Calculated properties

## M'-type yttrium tantalate, Sb_Ta defect, 1 of 4 replaced
revPBE0 results
computed widest gap near the Fermi level: 6.479 eV
computed gap between filled and empty levels: 6.479 eV
observed: YTaO4 (P2/c): optical gap 5.1 eV (at an unstated temperature, from absorption and luminescence, on a powder)

## BaCa2Br6 (space group P-31m), neutral Ba-on-Ca antisite, 27-atom cell
DD-RSH-CAM results
computed widest gap near the Fermi level: 7.706 eV
computed gap between filled and empty levels: 7.706 eV

## W3MoSe4Te4 (space group P-6m2, No. 187), neutral Mo_W defect (next to 3 Se and 3 Te), calculated in a cell of 48 atoms
RS-DDH results
computed widest gap near the Fermi level: 0.910 eV
computed gap between filled and empty levels: 0.910 eV

## Hg2Mo2O7 (space group P2/c, No. 13)
PBEsol results
computed widest gap near the Fermi level: 2.079 eV
computed gap between filled and empty levels: 2.079 eV